DFT results

BaBiCaSn (Pmmm, #47) | PBEsol | volume: 32.3 Å³ per atom
BeHg3S4 (I-42m, #121), -1% biaxial strain in the (001) plane | PET-OMAD-S (machine-learned potential) | volume: 21.6 Å³ per atom
rhombohedral graphite (C), at 3 GPa | optB88-vdW | calculated band gap: 0.00 eV [experiment: C (phase not stated) at ambient pressure: band gap 5.5 eV (293 K, insulating carbon)]
Li2PbGeS4 (I-42m), +2.4% uniaxial strain along [001] | HSE06 | calculated band gap: 2.99 eV [experiment: unstrained Li2PbGeS4 (I-42m): optical gap 2.41 eV (reported as an indirect gap, at an unstated temperature)]
Au2MgSrZn2 (P-3m1, #164) | OFR2 | calculated band gap: 0.00 eV
Ba2BrClMgS2 (I4mm, #107) | r²SCAN0 | volume: 28.4 Å³ per atom
In2CO (R-3m) | PBEsol | volume: 14.7 Å³ per atom
LaSn3P4 (Pm-3m) | PET-OMAD-S (machine-learned potential) (remark: doubtful: the cell and its end members may not have kept one structure) | energy of mixing from SnP and LaP in the Fm-3m structure: 96.73 meV/atom